DFT results

PBE+D3(BJ) predicts that trigonal PtSeTe (space group P3m1, #156) (at 1.5 GPa) (remark: without LO-TO splitting) has an ω_max(Γ) of 192 cm^-1.
r²SCAN+D3(BJ) predicts that trigonal Te (space group P3121) has a lowest ω_opt(Γ) (< 0 if imaginary) of 88.81 cm^-1.
PBE predicts that Sb2FeGaO6 (space group R3) (-4.5% biaxial strain in the (0001) plane, other dimensions held) has an avg. NN distance rNN of 1.947 Å, a distance from oxygen to the closest atom in its first coordination shell of 1.906 Å and a longest O–neighbour distance in the first coordination sphere of 2.184 Å.
LDA gives monoclinic MnHg2Te3 (space group Cm, #8) a maximum site-projected spin moment of 3.844 μ_B.
LDA predicts that rhombohedral PbSnPBi (space group R3m, #160) has a mean atomic volume of 32 Å³/atom.
HSE06 gives orthorhombic Rb2Pd3Te4 (space group Fddd, #70) a computed E_gap of 1.0 eV.
r2SCAN gives layered hexagonal aluminum nitride (+0.75% biaxial strain in the (10-10) plane) a mean atomic volume of 10 Å³/atom. In the lab, unstrained AlN (P63mc) shows a volume of 10.43 Å³/atom (diffraction).
MACE-MPA-0 (machine-learned potential) gives Hf5WN6 (space group P4/mmm) a single-crystal elastic constant C44 of 75.64 GPa, a ν (Hill average) of 0.331, a longitudinal sound velocity vl (polycrystalline) of 5.691 km s⁻¹, a S-wave velocity of the polycrystalline material of 2.858 km s⁻¹ and a Debye temperature from elastic wave velocities of 423.5 K.